At the HSE12s level, a W atom occupying a Tc lattice site in Br₃Tc in Pmmn, #59 (dopant: W, 12.5%) shows a density of states within about 0.4 eV of the Fermi level of 0.405 states/eV per atom.
According to MS1, a W atom occupying a Mo lattice site in F₆InMo in R-3, #148 (1-in-4 replacement) has a net spin moment of the cell of 6 μB and a largest spin moment on one atom of 2.597 μB.
At the MACE-MPA-0+D3(BJ) (machine-learned potential) level, La2YScO6 in P-6m2 shows an energy of formation of -3.4 eV/atom.
According to PBEsol, a (110) slab of Ni₄Rh in I4/m, #87 (d_slab = 11.9 Å) has a work function of 4.6 eV.
At the LDA level, a (11-20) slab of GeLa₃S₂ in P-3m1, #164 (d_slab = 6.4 Å) shows a work function of 3.1 eV.
At the HSE06 level, a Pt atom occupying a Co lattice site in CoGe₂RuSr in I-4m2, #119 (1-in-5 replacement) shows a density of states within about 0.4 eV of the Fermi level of 0.304 states/eV per atom.
At the vdW-DF2 level, a (001) slab of CuNi₂ in I4₁/amd, #141 (d_slab = 10.5 Å) (remark: doubtful: it includes the strain energy of another functional's geometry) shows a surface energy of 1.6 J/m2.
At the vdW-DF level, Al₂Co₅Cu₃ in Pm, #6 shows a density of states within about 0.4 eV of the Fermi level of 1.002 states/eV per atom, a spin polarisation near the Fermi level of -55.76 % and a largest spin moment on one atom of 1.578 μB.
At the r²SCAN level, a Hf atom occupying a Sr lattice site (9-fold site) in InIr₂SiSr₂ in P4mm, #99 (1-in-8 replacement) shows a lattice constant a of 4.307 Å, a lattice constant c of 7.691 Å, a mean distance from the doped site to its 9 nearest neighbours of 2.873 Å and a change in volume per atom of -2.294 %.
According to r²SCAN, a Br atom occupying an I lattice site in AuI in Fddd, #70 (1-in-16 replacement) (remark: doubtful: it includes the strain energy of another functional's geometry) has a substitution energy of -0.1 eV.
According to r²SCAN, fcc Al has a volume of 16 Å³/atom. In the lab, it shows a volume of 16.60 Å³/atom (diffraction).
At the r²SCAN level, a (001) slab of Al₃Nb₂Ru₆Ti in Immm, #71 (d_slab = 19.4 Å) shows a density of states within about 0.2 eV of the Fermi level of 0.368 states/eV per atom.
According to r2SCAN+rVV10, an Ir atom occupying a Ti lattice site in LiNbO3-type O₃TiZn in R3c, #161 (1-in-8 replacement) has a net spin moment of the cell of 1 μB.
At the MACE-MPA-0 (machine-learned potential) level, a (010) slab of N₃VZr₂ in Immm, #71 (d_slab = 6.7 Å) shows a surface energy of 1.4 J/m2.
According to HSE06, a neutral Ir vacancy in IrMgPtSc in P4mm, #99 (calculated in a cell of 32 atoms) has a density of states within about 0.4 eV of the Fermi level of 0.235 states/eV per atom.
At the r²SCAN level, Ir₅MgSc₆ in C2/m, #12 shows a lattice constant a of 7.924 Å, a lattice constant b of 13.85 Å and a lattice constant c of 4.596 Å.
At the PBEsol level, La substituting for Sr in NaSrRhF6 in P312 (16.7% La) shows a net spin moment of the cell of 1 μB and a largest spin moment on one atom of 0.116 μB.
At the r²SCAN level, a (001) slab of C₃Hf₂Zr₂ in P-1, #2 (d_slab = 11.2 Å) shows a density of states within about 0.2 eV of the Fermi level of 0.619 states/eV per atom.
According to r²SCAN, the (10-10) surface of BaSn2Te3 in P-3m1 (15.9 Å film) has a calculated band gap of 0.8 eV.
At the HISS level, a (11-20) slab of MoN₃Ta₂ in P-6m2, #187 (d_slab = 4.4 Å) (remark: doubtful: it includes the strain energy of another functional's geometry) shows a surface energy of 3.1 J/m2.
According to r²SCAN, In₅PtZr in P4/mmm, #123 has a lattice constant a of 4.627 Å and a lattice constant c of 7.258 Å.
According to mBEEF, the (11-20) surface of CaZnSbH in R3m (6.4 Å film) has a calculated smallest direct gap of 1.538 eV.
According to rev-vdW-DF2, a freestanding sheet of AlLiP₂S₆ in C2/c, #15 (2-layer) has a cleavage energy of 0.3 J/m2.
According to r2SCAN+SOC, a neutral C vacancy in CHfSZr in R3m, #160 (calculated in a cell of 28 atoms) has a density of states within about 0.4 eV of the Fermi level of 0.314 states/eV per atom.
At the r²SCAN level, Cd₂Hg₄Mg₂SeTe₇ in I4mm, #107 (remark: doubtful: the cell and its end members may not have kept one structure) shows an energy of mixing from MgCdHg2Te4 and MgCdHg2Se4 in the P4mm structure of 17.94 meV/atom.
At the r²SCAN level, a neutral Rb vacancy (12-fold site) in NiO₂Rb₃ in P4₁2₁2, #92 (calculated in a cell of 24 atoms) shows a mean outward shift of the defect site's first shell of neighbours of 0.194 Å and a largest shift of a host atom of 0.510 Å.
At the SG4 level, body-centered cubic Mo shows a Poisson's ratio (Hill average) of 0.305, a longitudinal speed of sound in a polycrystal of 6.581 km/s, a transverse speed of sound in a polycrystal of 3.485 km/s and an elastic Debye temperature of 466.6 K. Experimentally, it has a Poisson's ratio of 0.293 (fiber), a longitudinal speed of sound of 6.3 km/s, a transverse speed of sound of 3347 m/s, or 3.347 km/s (direct shear wave propagation) and a Debye temperature of 474 K (from the elastic constants, on a single crystal).
According to MGGAC, a (10-10) slab of IrSrZn₂ in P6₃/mmc, #194 (d_slab = 3.7 Å) has a work function of 3.9 eV.
At the r2SCAN+SOC level, neutral interstitial F in F₂OSb₂Sr₂Zr₂ in I4/mmm, #139 (36 atoms per supercell, pure elements as reference) (remark: doubtful: it includes the strain energy of another functional's geometry) shows a defect formation energy of -3.3 eV.
According to r²SCAN, a (001) slab of Ag₄Au₄Pd in I4/mmm, #139 (d_slab = 6.0 Å) has a work function of 4.7 eV.
According to PBEsol, CrW₃ in Fm-3m, #225 has a lowest optical phonon at the zone centre (negative if imaginary) of 175.7 cm⁻¹.
At the r²SCAN level, a (110) slab of AlIr₂Mo in P4/mmm, #123 (d_slab = 4.0 Å) shows a calculated band gap of 0.0 eV.